monoclinic Sn$_3$S$_2$Se$_4$ (#8), two-dimensional structure, 1-layer by optB86b-vdW -> computed E$_g$ 0.81 eV
GaP by MS2 -> computed E$_g$ 1.88 eV [observed: band gap = 2.25 eV (zincblende, 300 K)]
CuInTe2 (I-42d) by DFT (LDA) (remark: doubtful: the gap is so narrow that the bands may be crossed or inverted) -> computed E$_g$ 0.13 eV [observed: band gap = 0.95 eV]
LiAlO2 (P41212) by HSE06@PBE -> computed E$_g$ 6.43 eV
alpha-SnO (P4/nmm), sheet, 2 layers by rev-vdW-DF2 -> computed E$_g$ 1.22 eV [observed: SnO (P4/nmm): optical gap = 4.2 eV (nanostructure, 1 layer, electron energy-loss onset)]
triclinic W$_2$ZrHfO$_{10}$ (#1) by mBJ -> computed E$_g$ 2.82 eV
tetragonal CoNb$_4$Si (#124) by DFT-PBE -> computed E$_g$ 0.00 eV [observed: band gap = 0 eV (a metal, no gap)]
TiO$_2$-II(001) slab (#60), 9.8 Å thick by DFT-PBEsol -> computed E$_g$ 2.58 eV [observed: TiO2 (Pbcn): band gap = 3.18 eV (powder, nanostructure, valence-loss EELS and UV-VIS diffuse reflectance)]
TaW2 (Fmmm), (001) surface, 6.7 Å film by DFT (LDA) -> computed E$_g$ 0.00 eV
cubic LiNaSe (#216) by HSE06@PBE -> computed E$_g$ 3.36 eV
monoclinic ordered Zr$_{0.6}$Ti$_{0.4}$N(100) slab (#12), 7.1 Å thick by DFT-PBEsol -> computed E$_g$ 0.00 eV
monoclinic ordered InTe$_{0.5}$Se$_{0.5}$ (#8), two-dimensional structure, 2-layer by HSE06@PBE -> computed E$_g$ 1.52 eV
rhombohedral ordered InSe$_{0.5}$S$_{0.5}$ (#160), two-dimensional structure, 2-layer by LDA (VWN) -> computed E$_g$ 0.97 eV
NiAs-type NiTe(10$\bar{1}$0) slab, 6.9 Å thick by WC -> computed E$_g$ 0.00 eV
AuCu3Sn4 (C2/m) by DFT-PBEsol -> computed E$_g$ 0.00 eV
monoclinic SnSi$_2$O$_6$ (#5) by WC -> computed E$_g$ 3.15 eV
monoclinic Al$_2$Ga$_2$InAs$_5$(010) slab (#8), 6.2 Å thick by hybrid DFT (HSE06) -> computed E$_g$ 0.99 eV
trigonal TiSi$_3$C$_4$(11$\bar{2}$0) slab (#156), 6.3 Å thick by hybrid DFT (HSE06) -> computed E$_g$ 1.88 eV
orthorhombic Cs$_2$O(001) slab (#58), 8.4 Å thick by DFT-PBEsol -> computed E$_g$ 0.18 eV [observed: Cs2O (R-3m): band gap = 2.0 eV (n-type)]
Al2PSb (R3m), (11-20) surface, 8.2 Å film by hybrid DFT (HSE06) -> computed E$_g$ 1.49 eV
β-CsCl(001) slab, 3.4 Å thick by hybrid DFT (HSE06) -> computed E$_g$ 5.50 eV [observed: bulk CsCl (Pm-3m): band gap = 8.3 eV]
Pt3S2Se4 (C2/m) by DFT (LDA) -> computed E$_g$ 0.00 eV
orthorhombic ZnCdGeO$_4$ (#74) by hybrid DFT (HSE06) -> computed E$_g$ 2.53 eV
BiSbSTe$_2$, two-dimensional structure by DFT-PBE -> computed E$_g$ 0.91 eV